Computed values

Formula & Space group & Case & Method & Remark & Highest zone-center phonon frequency [cm⁻¹] & experimental value \\
\hline
Zn₆S₅Se & P31m & - & r²SCAN & without LO-TO splitting & 332 & - \\
ordered In₀.₅Al₀.₂₅Ga₀.₂₅Te & C2 & - & r²SCAN & without LO-TO splitting & 314 & - \\
ordered Sn₀.₅Ge₀.₅S₀.₂₅Se₀.₇₅ & R3m & - & r²SCAN & without LO-TO splitting & 241 & - \\
B2 CoFe & - & - & GGA-PBEsol & without LO-TO splitting & 248 & - \\
ordered Al₀.₇₅Ga₀.₂₅O & P1 & uniaxial ε_[001] = +2.4%, ε_⊥ = 0 & GGA-PBEsol & without LO-TO splitting & 705 & - \\
HfSnO4 & C2/m & - & r²SCAN & without LO-TO splitting & 768 & - \\
TaCu3Al2 & P4/mmm & - & optPBE-vdW & without LO-TO splitting & 285 & - \\
InNiSn & F-43m & - & GGA-PBEsol & without LO-TO splitting & 180 & - \\
ordered GeS₀.₄Se₀.₆ & I4/mmm & - & vdW-DF2 & without LO-TO splitting & 224 & - \\
ordered CuGa₀.₅Al₀.₅O₂ & Pmma & - & r²SCAN & without LO-TO splitting & 788 & - \\
ScZn₂Al₃ & P6/mmm & - & GGA-PBEsol & without LO-TO splitting & 451 & - \\
Ti₂Sn₃S₇Se₃ & P3m1 & - & MACE-MPA-0+D3(BJ) (machine-learned potential) & without LO-TO splitting & 362 & - \\
MgLa₂ZrO₆ & R3̄ & in the unit cell of MgLa₂TiO₆ & B3LYP & without LO-TO splitting & 772 & - \\
MgCd2S3 & P-3m1 & - & AM05 & without LO-TO splitting & 314 & - \\
FrRb2TaO4 & I-42m & on the lattice of FrK2TaO4 & PET-MAD-S 1.6 (machine-learned potential) & without LO-TO splitting & 856 & - \\
Cd₂HgSeTe₂ & Cm & [001], [010] shear strain component = +1.12% & HSE & without LO-TO splitting & 172 & - \\
SnGe & P-6m2 & - & HISS & without LO-TO splitting & 271 & - \\
ordered GaSb₀.₂As₀.₈ & I4̄ & - & MACE-MPA-0 (machine-learned potential) & without LO-TO splitting & 242 & - \\
thallium hexafluoroarsenate (TlAsF₆) & R3̄ & biaxial ε_∥ = +1.5%, (112̄0) plane & r²SCAN & without LO-TO splitting & 667 & - \\
In3AlSbP3 & Pmm2 & - & PET-OMAD-S (machine-learned potential) & without LO-TO splitting & 390 & - \\
magnesium orthostannate (Mg₂SnO₄) & Imma & - & HSE & without LO-TO splitting & 752 & - \\
alpha-titanium & - & - & PET-OMat-S (machine-learned potential) & without LO-TO splitting & 241 & - \\
ordered Mg₀.₂₅Zn₀.₇₅S₀.₅Te₀.₅ & C2 & +1.6% [100] uniaxial strain & HSE & without LO-TO splitting & 343 & - \\
lithium peroxide (LiO) & P4₂/mnm & - & GGA-PBEsol & without LO-TO splitting & 880 & LiO (P63/mmc): highest zone-centre phonon = 790 cm⁻¹ (powder, Raman) \\
niobium monoxide (NbO) & Pm3̄m & +0.5% [111] uniaxial strain & PET-OMat-S (machine-learned potential) & without LO-TO splitting & 496 & - \\
stannite CZGS & - & - & r²SCAN & without LO-TO splitting & 372 & - \\
Al₅NP₃As & R3m & - & MACE-MPA-0 (machine-learned potential) & without LO-TO splitting & 669 & - \\
Zr4S7Te & R3m & on the lattice of Sn4S7Te & r²SCAN & without LO-TO splitting & 322 & - \\
Mg₄Hg₂Se₂TeS₃ & C2 & - & GGA-PBEsol & without LO-TO splitting & 332 & - \\
CaAg₂SiS₃Se & P1 & - & HSE & without LO-TO splitting & 520 & - \\
SrCd₅ & P6/mmm & - & HSE & without LO-TO splitting & 133 & - \\
VHf₂S₃Se₃ & P3m1 & - & rVV10 & without LO-TO splitting & 323 & - \\